DFT results

LiNbTeO₆ [#146] | PET-OMat-S (machine-learned potential) | C44 112.9 GPa | VRH Poisson's ratio 0.183 | longitudinal sound velocity vl (polycrystalline) 6.796 km/s | isotropic aggregate VS 4.231 km/s | Debye temperature ΘD from the average sound velocity 608.8 K
Cd3SnTe4 [P4/mmm] | PBE | ΔHf -0.29 eV/atom
HfSn₂GeO₈ [#8] | rSCAN | CBM effective mass 0.33 m₀
CrWN₂ [#164], -2% uniaxial strain along [0001] | PBEsol (remark: doubtful) | D(E) averaged from about 0.2 eV below to about 0.2 eV above EF 0.638 states/eV per atom | average vF 4.534 10⁵ m/s | energy difference ΔE with respect to the unstrained lattice 8.501 meV atom⁻¹ | uniaxial stress (+ tensile, − compressive) -14.90 GPa
RuNiAl₂ [#123], +2% biaxial strain in the (001) plane | PET-OMat-S (machine-learned potential) | energy difference ΔE with respect to the unstrained lattice 9.675 meV atom⁻¹ | average in-plane stress (tensile positive) 5.972 GPa
Ni2B [I4/mcm] | PET-OMat-S (machine-learned potential) | volume 8.7 Å³/atom; vs experiment: volume 8.82 Å³/atom (diffraction)
NaLiBi₂Se₄ [#99] | PBEsol | D_calc 6.224 g/cm3 | mean NN distance 2.724 angstrom | a 4.131 angstrom | unit cell dimension c 11.94 angstrom | d_avg (Bi site to first-shell neighbours) 2.834 angstrom
Mn₂CoPdNi₄ [#47] | MACE-MPA-0 (machine-learned potential) | lowest zone-centre optic mode frequency (negative when imaginary) 121.4 1/cm